## cubic barium difluoride (space group Fm-3m)
DFT-PBEsol results
bulk modulus B_0: 63 GPa
experimental value: bulk modulus = 58.1 GPa (adiabatic)

## TiSiO4 (titanium orthosilicate) (space group I-4m2)
DFT-PBE results
remark: doubtful: the cell's symmetry or starting geometry may have kept it from a lower structure
bulk modulus B_0: 110 GPa

## scheelite-type barium tungsten oxide (space group I41/a)
PET-OMAD-S (machine-learned potential) results
bulk modulus B_0: 60 GPa
experimental value: bulk modulus = 57 GPa (scheelite, powder x-ray diffraction under pressure)

## PbGeSeTe (space group R3m)
PET-OMAD-S (machine-learned potential) results
bulk modulus B_0: 41 GPa

## ScInAlN3 (space group P3m1)
SevenNet-0 (machine-learned potential) results
bulk modulus B_0: 177 GPa

## MoB (space group I41/amd)
PET-OMAD-S (machine-learned potential) results
bulk modulus B_0: 283 GPa
experimental value: bulk modulus = 311 GPa (powder, angle-dispersive X-ray diffraction in a diamond anvil cell)

## LaLuV2O8 (space group I-4m2)
DFT (LDA) results
bulk modulus B_0: 141 GPa

## TiWC (space group I-4m2)
PET-OMAD-S (machine-learned potential) results
bulk modulus B_0: 208 GPa

## BaHg (space group R-3m)
DFT-PBEsol results
bulk modulus B_0: 29 GPa

## Li2CuSn (space group F-43m)
DFT (LDA) results
bulk modulus B_0: 69 GPa

## LaBr3 (lanthanum tribromide) (space group P63/m), fixed LaCl3 cell
DFT-PBEsol results
bulk modulus B_0: 66 GPa

## half-Heusler ScPtSb (space group F-43m)
PET-OMAD-S (machine-learned potential) results
bulk modulus B_0: 110 GPa

## ScAu2 (space group I4/mmm)
PET-OMAD-S (machine-learned potential) results
bulk modulus B_0: 129 GPa

## Al4SbAs3 (space group P-43m)
DFT-PBEsol results
bulk modulus B_0: 67 GPa

## LuIn3 (space group Pm-3m)
DFT-PBEsol results
bulk modulus B_0: 63 GPa

## L12 scandium trialuminide, 10 GPa
DFT-PBEsol results
bulk modulus B_0: 130 GPa
experimental value: ScAl3 (L12 ordered cubic, Pm-3m) at ambient pressure: bulk modulus = 91.5 GPa (298 K)

## TaHfC2 (space group P-3m1)
DFT (LDA) results
bulk modulus B_0: 282 GPa

## Cd4TeSe3 (space group Cm)
PET-OMAD-S (machine-learned potential) results
bulk modulus B_0: 47 GPa

## TaWTiRu (space group F-43m), fixed TaWMoRu cell
MACE-MPA-0 (machine-learned potential) results
bulk modulus B_0: 267 GPa

## rock-salt YAs (space group Fm-3m)
DFT-r2SCAN results
bulk modulus B_0: 82 GPa

## Rh (space group Fm-3m)
DFT-PBEsol results
bulk modulus B_0: 296 GPa
experimental value: bulk modulus = 282 GPa (fcc)

## SrZn2As2 (space group P-3m1)
DFT-PBEsol results
bulk modulus B_0: 61 GPa

## L12 zirconium trialuminide (space group Pm-3m)
DFT-PBE results
bulk modulus B_0: 104 GPa

## hcp osmium
DFT-PBEsol results
bulk modulus B_0: 444 GPa
experimental value: bulk modulus = 395 GPa (quasi-hydrostatic, helium pressure medium, high-pressure compression)